First-principles data

compound; method; remark; highest phonon wavenumber at q = 0 (without LO–TO splitting) [1/cm]; measured
GaP; PBEsol; without LO-TO splitting; 357; highest zone-centre phonon 364.2 cm⁻¹ (far-infrared ellipsometry)